Calculated properties

With r²SCAN, we obtain for cubic SrCa3Au (No. 221) a site moments (Sr) of -0.09 μB.
Calculations on monoclinic TlCo3O6 (No. 12) with r2SCAN+U yield an elastic constant (C44) of 32.8 GPa, an elastic constant (C55) of 38.5 GPa, an elastic constant (C66) of 117 GPa, an elastic constant (C15) of -4.2 GPa, an elastic constant (C25) of 12.6 GPa and an elastic constant (C35) of 7.5 GPa.
With r²SCAN, we obtain for monoclinic La3Cu2Zn4 (No. 12) a nearest neighbours (Cu–Zn) of 2.45 Å, a nearest neighbours (La–Cu) of 2.91 Å and a nearest neighbours (La–Zn) of 3.02 Å.
Calculations on hexagonal LaCu2Zn3 (No. 191) with r²SCAN yield a plasma frequency of 5.09 eV, a rms Fermi velocity of 6.03 ×10⁵ m/s, a resistivity times mean free path of 12.1 ×10⁻¹⁶ Ω m², a lowest plasma frequency of 4.89 eV, a highest plasma frequency of 5.46 eV and a resistivity times mean free path along best axis of 11.3 ×10⁻¹⁶ Ω m².
With r²SCAN, we obtain for tetragonal TaZn (No. 123) a wavelength (dip in reflectance) of 470 nm and a reflectance (dip in reflectance) of 44 %.
With r2SCAN+rVV10, we obtain for monoclinic Ga4GeSe7 (No. 7) an electron mass (along a) of 0.20 m_e, an electron mass (along b) of 0.25 m_e and an electron mass (normal to the ab plane) of 0.94 m_e.
With r²SCAN, we obtain for Mn2Ir5AlB2 (P4/mbm) a volume of 13 Å³/atom.
Calculations on orthorhombic CsFeBP3O11 (No. 62) with r2SCAN+U shifted to the HSE06 gap yield a refractive index at 589 nm (along a) of 1.64, a refractive index at 589 nm (along b) of 1.65 and a refractive index at 589 nm (along c) of 1.66.
With r²SCAN, we obtain for orthorhombic Pd2Pt7GaSb2 (No. 65) a plasma frequency of 3.54 eV, a rms Fermi velocity of 3.26 ×10⁵ m/s, a resistivity times mean free path of 15.3 ×10⁻¹⁶ Ω m², a lowest plasma frequency of 2.47 eV, a highest plasma frequency of 4.18 eV and a resistivity times mean free path along best axis of 12.1 ×10⁻¹⁶ Ω m².
Calculations on tetragonal RaSrCu2O4 (No. 123) with r2SCAN+U yield a field gradient Vzz (Ra) of -63.2 ×10²¹ V/m², a field gradient's asymmetry (Ra) of 0.00, a field gradient Vzz (Sr) of -5.74 ×10²¹ V/m², a field gradient's asymmetry (Sr) of 0.00, a quadrupole coupling size (Sr) of 42.3 MHz and a highest NQR line (Sr) of 7.05 MHz.
Calculations on La4Ir3Ga16 (P4/mmm) with r²SCAN yield a resistivity times mean free path along worst axis of 88.4 ×10⁻¹⁶ Ω m².
Calculations on cubic YNi2 (No. 227) with r²SCAN yield a volume of 15 Å³/atom. Experiment gives YNi2 (Fd-3m) a volume of 15.04 Å³/atom (diffraction).
With r2SCAN+U, we obtain for trigonal TlU(PO4)2 (No. 164) a field gradient Vzz (Tl) of 4.70 ×10²¹ V/m², a field gradient's asymmetry (Tl) of 0.00, a field gradient Vzz (P) of -5.41 ×10²¹ V/m² and a field gradient's asymmetry (P) of 0.00.
Calculations on monoclinic YMo2SbO9 (No. 15) with r²SCAN yield a shear modulus of 29.3 GPa, a Young's modulus of 74.2 GPa, a Poisson ratio of 0.27, a density of 4.48 g/cm³, a hydrostatic bulk modulus of 50.9 GPa and a universal anisotropy index of 0.42.
Calculations on Sc4Zr2S9 (P-3c1) with HSE06 yield a calculated least direct gap of 0.76 eV, a calculated band gap with spin-orbit coupling of 0.20 eV and a calculated least direct gap with spin-orbit coupling of 0.76 eV.
With r²SCAN, we obtain for orthorhombic K3MoO4F (No. 62) a nearest neighbours (Mo–O) of 1.77 Å and a nearest neighbours (K–F) of 2.59 Å.
Calculations on orthorhombic Ag5SbSe4 (No. 71) with r²SCAN yield a nearest neighbours (Ag–Se) of 2.67 Å and a nearest neighbours (Sb–Se) of 2.89 Å.
Calculations on monoclinic Gd(SeO4)Cl (No. 12) with r²SCAN yield a field gradient Vzz (Gd) of -1.67 ×10²¹ V/m², a field gradient's asymmetry (Gd) of 0.73, a quadrupole coupling size (Gd) of 51.2 MHz, a highest NQR line (Gd) of 27.8 MHz, a field gradient Vzz (Se) of -3.89 ×10²¹ V/m² and a field gradient's asymmetry (Se) of 1.
With r2SCAN+rVV10, we obtain for the 57Fe Mössbauer resonance in triclinic C26H24Cl2FeN8O10S2 (No. 2) an isomer shift against α-iron (Fe) of 0.47 mm/s, a quadrupole splitting (Fe) of 1.19 mm/s, a field gradient Vzz (Fe) of 7.02 ×10²¹ V/m² and a field gradient's asymmetry (Fe) of 0.37.
Calculations on ScSnF5 (Immm) with r²SCAN yield a nearest neighbours (Sc–F) of 1.99 Å and a nearest neighbours (Sn–F) of 2.30 Å.
With r²SCAN, we obtain for La2IrSn (P21/m) a calculated band gap with spin-orbit coupling of 0.00 eV.
With r2SCAN+U, we obtain for monoclinic Bi2MgNiO6 (No. 14) a density of 8.41 g/cm³.
With r2SCAN+rVV10 shifted to the HSE06 gap, we obtain for hexagonal Ca2TeS (No. 194) a refractive index at 589 nm (across c) of 2.48 and a refractive index at 589 nm (along c) of 2.47.
With r²SCAN, we obtain for orthorhombic Mg5Rh6Ge (No. 71) a mean Bader basin volume (Mg) of 5.1 Å³, a mean Bader basin volume (Rh) of 22.4 Å³ and a mean Bader basin volume (Ge) of 13.3 Å³.